First-principles data

1. GaAl3N3As (space group Pm), under uniaxial strain of +1.6% in the [100] direction: r2SCAN+D4 V/N 13.1 A^3/atom
2. Fe5NiGa2 (space group I4/mmm), -2% (100) biaxial strain: CHGNet 0.3.0 (machine-learned potential) V/N 11.6 A^3/atom
3. Fr2CsAgF6 (space group Fm-3m): HSE06 hybrid DFT V/N 23.1 A^3/atom
4. Cd3Zn3SeTe5 (space group P3m1), at 1.5 GPa: r2SCAN meta-GGA V/N 29.9 A^3/atom
5. KBiO2 (space group C2/c): DFT-LDA (remark: doubtful: it relaxed to a cell whose proportions differ from the given one's by over 8%) V/N 17.2 A^3/atom; vs experiment: volume 18.92 Å³/atom (diffraction)
6. strontium carbonate (SrCO3) (space group R3m), under uniaxial strain of -0.75% in the [0001] direction: PBE0-1/3 V/N 12.9 A^3/atom; vs experiment: unstrained SrCO3 (Pnma): volume 12.76 Å³/atom (diffraction)
7. Cd2PAt (space group I-42d): r2SCAN meta-GGA V/N 33.3 A^3/atom
8. Sc2CoAg (space group P4/mmm): DFT (PBEsol) V/N 17.0 A^3/atom